1. BrCl3GaNa (#8), ε_[010] = -1.2%, uniaxial: HSE06 computed electronic band gap 5.36 eV
2. Ag3AsO4 (silver(I) arsenate) (#218), biaxially strained by -3% in the (001) plane: HSE06 (remark: doubtful) computed electronic band gap 1.18 eV; vs expt.: unstrained Ag3AsO4 (P-43n): band gap 1.6 eV (powder)
3. NbV2Se4Te2 (P3m1): HSE06+D3(BJ) computed electronic band gap 0.00 eV
4. C3Ge4Si5 (#156), biaxially strained by +1.6% in the (0001) plane: PBEsol computed electronic band gap 0.00 eV
5. lutetium indium selenide LuInSe2 (#160), constrained to the ScInSe2 lattice: MGGAC computed electronic band gap 0.52 eV
6. lithium niobium tungsten oxide LiNbWO6 (#113): GW (G0W0@r²SCAN) computed electronic band gap 3.94 eV
7. C8H9NO (P-1): HISS computed electronic band gap 4.96 eV
8. LuCo3CuC (P6/mmm), +1.6% uniaxial strain along [0001], other dimensions held: PBEsol computed electronic band gap 0.00 eV
9. cubic scandium mononitride, biaxially strained by +0.5% in the (001) plane: TPSS (remark: doubtful: the gap is so narrow that the bands may be crossed or inverted) computed electronic band gap 0.03 eV; vs expt.: unstrained ScN (Fm-3m): band gap 0.9 eV
10. Ba2IrHgN (P4/mmm): HISS computed electronic band gap 0.00 eV
11. As2O6Sr (#162), P = 7.5 GPa: PBEsol computed electronic band gap 3.87 eV
12. Cd3Mg3S4Se2 (#156), biaxially strained by -1.5% in the (0001) plane: HSE06 computed electronic band gap 2.30 eV
13. Ge2SeTe (#123), ε_[110] = -0.5%, uniaxial: r²SCAN+rVV10 computed electronic band gap 0.00 eV
14. β-tellurium dioxide: DD-r²SCANH computed electronic band gap 4.10 eV; vs expt.: optical gap 3.7 eV (optical absorption)
15. intermetallic Pt3Pd2Cu (#164), P = 3 GPa: vdW-DF-C09 computed electronic band gap 0.00 eV
16. As5Bi3Te6 (#6), biaxially strained by +1% in the (001) plane: HSE12 computed electronic band gap 0.00 eV